Computed values

## Ba<sub>2</sub>AlGaSn<sub>2</sub>H<sub>2</sub> [P3m1]
DFT-PBEsol results
volume per atom: 23.2 A^3/atom

## YGaSnSi [P4/mmm], biaxially strained by +3% in the (110) plane
r²SCAN+D3(BJ)-ATM results
volume per atom: 21.8 A^3/atom

## Ca<sub>2</sub>WInO<sub>6</sub> [Fm-3m], at 4 GPa
DFT-r2SCAN results
volume per atom: 12.8 A^3/atom

## Ce2Cu2O2TeS [Imma]
DFT-r2SCAN results
volume per atom: 18.2 A^3/atom

## Hf<sub>4</sub>N<sub>3</sub> [C2/m]
DFT-HSE06 results
volume per atom: 13.2 A^3/atom

## SrSbO3 [C2/m]
DFT (LDA) results
volume per atom: 14.2 A^3/atom

## ZrTiFe<sub>2</sub>Ir<sub>2</sub>Si<sub>2</sub> [P-4m2]
DFT-r2SCAN results
volume per atom: 13.5 A^3/atom

## SbS2 [C2/m]
HSE06+D3 results
volume per atom: 23.2 A^3/atom

## Pb2ZnGe2O7 [P-421m], at 3 GPa
SevenNet-0 (machine-learned potential) results
volume per atom: 15.2 A^3/atom

## B20 PtAl [P2<sub>1</sub>3], uniaxial strain ε = +1% along [110]
HSEsol results
volume per atom: 14.3 A^3/atom

## K<sub>2</sub>PbCd<sub>2</sub>Te<sub>4</sub> [C2/m], uniaxial strain ε = +2% along [100]
DFT-HSE06 results
volume per atom: 36.6 A^3/atom

## C<sub>3</sub>H<sub>12</sub>AlN [R3m], biaxially strained by +3.6% in the (11-20) plane
DFT (LDA) results
volume per atom: 8.6 A^3/atom

## In<sub>3</sub>Al<sub>2</sub>As<sub>2</sub>Sb<sub>3</sub> [Cm], biaxially strained by +1% in the (001) plane
PET-OMAD-S (machine-learned potential) results
volume per atom: 29.9 A^3/atom

## RuCoPbO<sub>6</sub> [P312]
DFT-r2SCAN results
volume per atom: 12.0 A^3/atom

## CSe2 [P42/mnm], at 0.5 GPa, started as P41212
rVV10 results
volume per atom: 28.1 A^3/atom

## CdPb<sub>4</sub>Se<sub>5</sub> [I4/mmm], biaxially strained by -1% in the (110) plane
DFT-PBEsol results
volume per atom: 26.8 A^3/atom

## Cu4InGaAl2S8 [Amm2, orthorhombic], uniaxial strain ε = +1% along [100]
SevenNet-l3i5 (machine-learned potential) results
volume per atom: 19.6 A^3/atom

## LiScSe<sub>2</sub> [P3m1]
DFT-r2SCAN results
volume per atom: 22.6 A^3/atom

## Sn<sub>2</sub>ZnO<sub>2</sub>Cl<sub>2</sub> [C2/m]
rev-vdW-DF2 results
volume per atom: 19.5 A^3/atom

## Ca<sub>5</sub>Se<sub>4</sub>Te [I4/m]
DFT-r2SCAN results
volume per atom: 27.5 A^3/atom

## ZnPo [F-43m]
DFT (LDA) results
volume per atom: 31.0 A^3/atom
lab value: volume 31.39 Å³/atom (diffraction)

## YIn<sub>5</sub>AlN<sub>7</sub> [R3m], biaxially strained by +2% in the (0001) plane
PET-OMAD-S (machine-learned potential) results
volume per atom: 12.6 A^3/atom

## Na<sub>4</sub>TiVF<sub>10</sub> [C2/m]
DFT-PBEsol results
volume per atom: 13.7 A^3/atom

## L12 YPd<sub>3</sub> [Pm-3m]
DFT-PBEsol results
volume per atom: 16.7 A^3/atom
lab value: volume 16.83 Å³/atom (diffraction)

## TaAl<sub>5</sub> [R32]
TM results
volume per atom: 15.8 A^3/atom

## SnPt<sub>3</sub>S<sub>4</sub>Se<sub>4</sub> [P3m1], at 1 GPa
r²SCAN+D3(BJ) results
volume per atom: 20.4 A^3/atom

## SrLaBiZrO<sub>6</sub> [R3]
DFT-PBEsol results
volume per atom: 15.7 A^3/atom

## Ca<sub>4</sub>Zr<sub>3</sub>O<sub>10</sub> [I4/mmm], at 6 GPa
DFT-r2SCAN results
volume per atom: 13.6 A^3/atom

## Ag4TeSeS6 [P1, triclinic]
PET-OMat-S (machine-learned potential) results
volume per atom: 24.1 A^3/atom

## B19 TiAu martensite, uniaxial strain ε = -1.5% along [010]
EAM (force field) results
volume per atom: 17.9 A^3/atom
lab value: unstrained TiAu (Pm-3m): volume 17.23 Å³/atom (diffraction)

## ZrAl3-type Pd<sub>3</sub>In, biaxially strained by -1% in the (110) plane
PET-OMAD-S (machine-learned potential) results
volume per atom: 15.5 A^3/atom

## Sn<sub>4</sub>Ge<sub>2</sub>Se<sub>3</sub>Te<sub>3</sub> [P2/m], biaxially strained by +1% in the (001) plane
DFT-r2SCAN results
volume per atom: 28.1 A^3/atom